Computed values

formula  symmetry  case  theory  result  experiment
Ni3 Sb4 Zr3  No. 220  -  DFT (r2SCAN)  V/N 18.8 Å³/atom  volume 18.60 Å³/atom (295 K, diffraction)
MgIn2SeS3  P41  -  an optimally tuned hybrid (PBE-based, with a spin-orbit correction)  theoretical E<sub>g</sub>^dir − E<sub>g</sub> (optimally tuned hybrid) 0.00 eV  -
Cu4 P2 Y1  No. 136  -  DFT (r2SCAN)  bulk modulus K 132 GPa  -
Tl2TiO5  Pnma  neutral O vacancy, O-rich  DFT (r2SCAN)  defect formation enthalpy ΔH<sub>f</sub> 0.98 eV  -
In7 N8 Tl1  No. 156  -  r2SCAN+rVV10  V/N 15.7 Å³/atom  -
Al1 Ca1 Ge1 N3  No. 9  -  hybrid DFT (HSE06)  theoretical electronic band gap 4.68 eV  -
Ca3 Ge1 S1 Se3  No. 160  -  r2SCAN+rVV10  bulk modulus K 50 GPa  -
Sr3PI3  I4132  -  hybrid DFT (HSE06)  formation enthalpy -1.74 eV/atom  -